Calculated properties

RbK2PtGe4 (Pmmn) / r2SCAN+rVV10 / cell volume per atom: 29.4 Å3/atom
NaN3 (R-3m) / HSE06 hybrid DFT / cell volume per atom: 14.9 Å3/atom
BCl3 (P63/m) / r2SCAN+rVV10 / ρ: 1.96 g/cm³ / ΔE vs. competing phases: -419 meV atom⁻¹ / cohesive energy (E_coh): 3.73 eV per atom [experiment: BCl3 (hexagonal, P63): density 1.8 g/cm³ (calculated from crystal structure)]
In2BaSe4 (Pnma, orthorhombic) / r2SCAN+rVV10 / effective mass of electrons: 0.12 m_e
CsSbSe4 (C2/c) / r2SCAN+rVV10 / computed E_gap: 1.34 eV
NASICON-type RbSn2P3O12 / r2SCAN, at 300 K with vibrations / V(300 K) from r2SCAN with phonon contributions: 13.60 Å3/atom [experiment: volume 13.39 Å³/atom (293 K, diffraction)]
LaAlF6 (R-3), temperature: 300 / Boltzmann equation in PET-MAD, on a structure that the potential relaxed and DFT didn't / κC/(κP + κC) at room temperature (phonon BTE, ML potential): 12 % / MLIP-BTE ratio of four-phonon to total scattering for heat-conducting modes at room temperature: 11 %
MoRaO4 (I41/amd, tetragonal) / r2SCAN meta-GGA / formation energy per atom: -2.67 eV per atom